First-principles data

| Compound | Symmetry | System | Theory | Remark | Result | expt. |
|---|---|---|---|---|---|---|
| CaFeIn | I4/mmm | - | DFT-r2SCAN | - | total magnetic moment per atom 0.90 μB/atom | - |
| MnRh3Sb4 | Pmna, #53 | - | r²SCAN+rVV10 | - | mean atomic volume 19.4 Å^3/atom | - |
| Cs2NiFeO4 | P2_1, #4 | - | r²SCAN+U | - | density ρ 5.09 g/cm^3; energy relative to competing phases 35 meV per atom | - |
| LuMgTiH7 | P-1, #2 | - | r²SCAN+rVV10 | - | largest local moment 0.67 μ_B; magnetic polarization J 0.00 T; unsigned degree of spin polarisation at E_F 0.00 %; energy gain of the FM state over the most stable alternative spin configuration -36 meV per magnetic atom | - |
| Y3GaO6 | Ia-3, #206 | spin polarization neglected | r²SCAN+U | - | density ρ 5.27 g/cm^3 | - |
| W2Mo2Mn | C2/m, #12 | - | DFT-r2SCAN | - | total magnetic moment per atom 0.00 μB/atom | - |
| TeSeO | P2_1/c, #14 | - | r²SCAN+rVV10 | - | formation energy -0.43 eV per atom | - |
| V2Cr4Ga3N3 | Cmcm | double counting: following, bands: pbesol, kelvin: 600 | PBEsol+DMFT at 600 K | - | relative DMFT spectral weight of the magnetic ions at the poorer gap edge (taken as 0 for no gap or a gap set by a wide band) 0.00 % | - |
| Fe4CoB3 (001) surface | I4/mcm, #140 | - | DFT-PBEsol | - | surface energy γ 3.17 J/m^2 | - |
| ZrNbFe2Co2AlSn | P-4m2, #115 | - | r²SCAN+rVV10 | - | total magnetic moment per atom 0.00 μB/atom | - |
| rutile nickel fluoride | P4_2/mnm, #136 | - | r²SCAN+U | - | largest local moment 1.75 μ_B; magnetic polarization J 0.00 T; energy gain of the FM state over the most stable alternative spin configuration -20 meV per magnetic atom | ordered moment = 2 μB (tetragonal, for Ni, 23 K) |
| Ti2NiB3 | Cmcm, #63 | - | DFT-r2SCAN | - | formation energy -0.92 eV per atom | - |
| Mn3FeTe6 | P-31c | (10-10) surface | DFT-r2SCAN | perhaps lowered by a distortion | surface energy γ 0.31 J/m^2 | - |
| Fe24AsSe3S20 | Cmm2 | - | derived from a Pourbaix diagram (r²SCAN, with tabulated energies of ions and oxides) | - | largest thermodynamic driving force for aqueous decomposition at pH 0 over the −0.2 to 0.2 V potential window, normalized per Fe atom 0.90 eV | - |
| CuCo2O4 (copper cobaltite) | Imma, #74 | - | r²SCAN+U | - | largest local moment 2.37 μ_B; magnetic polarization J 0.17 T; unsigned degree of spin polarisation at E_F 23 %; energy gain of the FM state over the most stable alternative spin configuration -71 meV per magnetic atom | - |
| Cr2ReO6 | P4_2/mnm, #136 | - | DFT-r2SCAN | the magnetic order is undecided | total magnetic moment per atom 0.00 μB/atom | - |
| LiFe3Mo2O8 | C2/m | - | r²SCAN+U | - | mean atomic volume 11.1 Å^3/atom | - |
| LaHfNbO5 | Pca2_1, #29 | - | r²SCAN+rVV10 | - | total magnetic moment per atom 0.00 μB/atom | - |
| Cu2CrNb2S6 | P-3m1, #164 | - | r²SCAN+rVV10 | - | density ρ 4.90 g/cm^3; energy relative to competing phases 96 meV per atom; atomisation energy per atom 4.93 eV per atom; DOS at the Fermi level 0.37 per eV per atom | - |
| PbPtO3 | Fd-3m, #227 | - | DFT-r2SCAN | - | mean atomic volume 13.8 Å^3/atom | - |
| Pd5C3Bi | Cm | - | DFT-r2SCAN | - | density ρ 10.07 g/cm^3; energy relative to competing phases 39 meV per atom; atomisation energy per atom 5.16 eV per atom; DOS at the Fermi level 0.32 per eV per atom | - |
| SbAsS3 | P-1, #2 | - | DFT-r2SCAN | - | calculated E_g 1.80 eV | SbAsS3 (amorphous): optical gap = 1.93 eV (film, 298 K, indirect allowed Tauc fit, as-prepared, optical transmission) |
| CaAs2O6 | P-31m, #162 | - | DFT-r2SCAN | - | mean atomic volume 11.5 Å^3/atom | - |
| Rh2CCl2 (10-10) surface | P-3m1, #164 | - | DFT-r2SCAN | perhaps lowered by a distortion | surface energy γ 0.31 J/m^2 | - |
| Cr2Si | Pnma, #62 | - | DFT-r2SCAN | - | total magnetic moment per atom 0.02 μB/atom | - |
| Zr3B2 | P4/mbm, #127 | - | DFT-r2SCAN | - | compression modulus 142 GPa | - |
| CuMg2NiO4 | I4/mcm, #140 | - | r²SCAN+U | - | mean atomic volume 9.3 Å^3/atom | - |
| Ta6GeBi | P4/mmm, #123 | - | DFT-r2SCAN | - | mean atomic volume 18.4 Å^3/atom | - |
| CaCSbF | Pm, #6 | - | DFT-r2SCAN | - | formation energy -1.79 eV per atom | - |
| Zn4B6O13 | I-43m, #217 | - | DFT-r2SCAN | - | elastic shear modulus 95 GPa; elastic modulus 246 GPa | - |
| TiC10 | Cmmm, #65 | - | DFT-r2SCAN | - | total magnetic moment per atom 0.00 μB/atom | - |
| Hf3IrC2 | P6_3/mmc, #194 | - | DFT-r2SCAN | - | total magnetic moment per atom 0.00 μB/atom | - |